Calculated properties

Formula & Symmetry & Theory & Calculated band gap [eV] & measured \\
\hline
cubic Rb2SnI6 (rubidium hexaiodostannate) & No. 225 & GGA-PBE & 0.1 & - \\
rhombohedral PbPdCl6 & No. 166 & HSE & 1.6 & - \\
trigonal Li2HfF6 (lithium hexafluorohafnate) & No. 162 & HSE & 9.9 & - \\
orthorhombic RbPbSb & No. 44 & HSEsol & 0.3 & - \\
tetragonal Ca2EuMg2 & No. 136 & GGA-PBE & 0.0 & - \\
HfOsGe & Ima2 & r²SCAN & 0.0 & - \\
monoclinic Sb2S3 (antimony trisulfide) & No. 8 & HSE06+D3 & 0.7 & Sb2S3 (orthorhombic, Pnma): band gap 1.72 eV (298 K, direct) \\
hexagonal Hf2PbC (hafnium lead carbide) & No. 194 & r²SCAN & 0.0 & - \\
monoclinic yttrium oxyhydroxide & - & HSE & 5.8 & - \\
RbAgBr3 & P21/c & r²SCAN & 0.4 & - \\
triclinic Co2F7 & No. 1 & r2SCANh & 2.4 & - \\
orthorhombic KCu2VS4 & No. 40 & HSE & 2.1 & - \\
orthorhombic MoB2O6 & No. 31 & HSE & 4.1 & - \\
Li3AlP2 & Cmce & DD-r2SCANH & 2.6 & band gap 2.45 eV (powder, UV-Vis reflectance) \\
orthorhombic Mg2HfO4 & No. 74 & an optimally tuned hybrid with spin-orbit coupling & 7.3 & - \\
orthorhombic BrCl (bromine monochloride) & No. 55 & HSE & 2.5 & - \\